Compound & Space group & Case & Theory & Remark & Result & measured \\
\hline
GaAlNAs & P3m1 & +1.5% uniaxial strain along [0001] & DFT (PBEsol) & - & density of electronic states g(E) within roughly 0.2 eV on either side of the Fermi level 0.113 states/eV per atom & - \\
CuZn$_2$ScSe$_4$ & I$\bar{4}$2m & -2% biaxial strain in the (001) plane & optB86b-vdW & - & calculated electronic band gap 1.26 eV & - \\
SiGe & P$\bar{6}$m2 & +2.4% biaxial strain in the (10-10) plane & DFT (PBE) & - & c lattice constant 13.37 Å; crystal density 3.653 g cm⁻³; average nearest-neighbor distance ⟨d$_{NN}$⟩ 2.437 Å; minimum first-shell distance around Si 2.410 Å; longest Si bond length in the first coordination shell 2.489 Å; lattice strain perpendicular to the (10$\bar{1}$0) planes -1.127 % & - \\
LaCrGe$_3$ & P6$_3$/mmc & - & PET-OMat-S (machine-learned potential) & - & E$_f$ -0.45 eV atom⁻¹ & - \\
HgZnS2 & P3m1 & at 4 GPa & Stillinger-Weber (force field) & - & mean atomic volume 21.4 Å3/atom & - \\
ZnAl & Fd-3m & - & SCAN & - & calculated electronic band gap 0.00 eV & - \\
Ag$_5$CuSn$_6$ & P$\bar{3}$m1 & -1% biaxial strain in the (0001) plane & CHGNet 0.3.0 (machine-learned potential) & - & mean atomic volume 23.0 Å3/atom & - \\
LaBiAl$_2$O$_6$ & P4/mmm & - & MACE-MPA-0 (machine-learned potential) & without LO-TO splitting & highest optical phonon frequency at Γ 650 cm⁻¹ & - \\
HfZrTi2N4 & R3m & +1% biaxial strain in the (0001) plane & DFT (PBE) & - & cell parameter a 3.159 Å; c lattice constant 30.31 Å; crystal density 8.015 g cm⁻³; average nearest-neighbor distance ⟨d$_{NN}$⟩ 2.202 Å; minimum first-shell distance around Zr 2.268 Å; longest Zr bond length in the first coordination shell 2.301 Å & - \\
MnAl2O4 spinel & Fd-3m & - & r2SCAN meta-GGA & - & calculated electronic band gap 3.23 eV & - \\
Co3PtSi4 & R3 & - & PET-OMat-S (machine-learned potential) & - & mean atomic volume 11.8 Å3/atom & - \\
monoclinic zirconia & - & - & DFT (PBEsol) & - & polycrystalline shear modulus in the Voigt-Reuss-Hill approximation 90.96 GPa; Hill-averaged Young's modulus 233.9 GPa; ν (Hill average) 0.286; longitudinal sound velocity v$_l$ (polycrystalline) 7.191 km s⁻¹; polycrystalline shear wave velocity 3.938 km s⁻¹ & shear modulus 97 GPa (baddeleyite), Young's modulus 250 GPa (monoclinic), Poisson's ratio 0.3 (monoclinic, ceramic); ZrO2 (phase not stated): longitudinal speed of sound 7020 m/s, or 7.02 km/s (ceramic, sample density 5.70 g/cm3), transverse speed of sound 3660 m/s (ceramic, sample density 5.70 g/cm3) \\
TiSi (titanium monosilicide) & Cmmm & +3% biaxial strain in the (001) plane & PET-OMAD-S (machine-learned potential) & - & mean atomic volume 14.6 Å3/atom & - \\
Pt3TeSSe4 & Cm & at 3 GPa & r2SCAN+D3(BJ) & - & density of electronic states g(E) within roughly 0.2 eV on either side of the Fermi level 0.178 states/eV per atom & - \\
La2GaScO6 & R-3 & - & MACE-MPA-0 (machine-learned potential) & - & E$_f$ -3.25 eV atom⁻¹ & - \\
LaScNb$_2$O$_8$ & I$\bar{4}$ & - & mBJ & doubtful & electron effective mass m* 4.31 m₀ & - \\
HfTiTe$_6$ & - & two-dimensional (2D) nanosheet & rSCAN & doubtful: it includes the strain energy of another functional's geometry & E$_f$ -0.61 eV atom⁻¹ & - \\
TaV$_3$Si$_3$Ge & Pmm2 & - & DFT (PBEsol) & - & E$_f$ -0.29 eV atom⁻¹ & - \\
MoWS3Se & Pm & - & rVV10 & - & mean atomic volume 19.2 Å3/atom & - \\
2H-silicon carbide & - & - & PBEsol+D3 & - & mean atomic volume 10.4 Å3/atom & volume 10.34 Å³/atom (diffraction) \\
hcp Mg & P63/mmc & - & EAM (force field) & - & mean atomic volume 22.8 Å3/atom & volume 23.24 Å³/atom (diffraction) \\
TaNbV$_2$N$_4$ & Pmm2 & +3% biaxial strain in the (001) plane & DFT (PBEsol) & - & cell parameter a 2.933 Å; b 5.663 Å; c lattice constant 4.823 Å; crystal density 8.949 g cm⁻³; average nearest-neighbor distance ⟨d$_{NN}$⟩ 2.145 Å; minimum first-shell distance around N 2.132 Å & - \\
A15 V3Si & Pm-3n & at 12 GPa & r2SCAN meta-GGA & - & mean atomic volume 12.2 Å3/atom & V3Si (Pm-3n) at ambient pressure: volume 13.30 Å³/atom (diffraction) \\
Cd$_{2}$Co$_{6}$Cu$_{3}$Pr & P6$_{3}$/mmc & - & DFT (PBE) & - & mean atomic volume 14.5 Å3/atom & - \\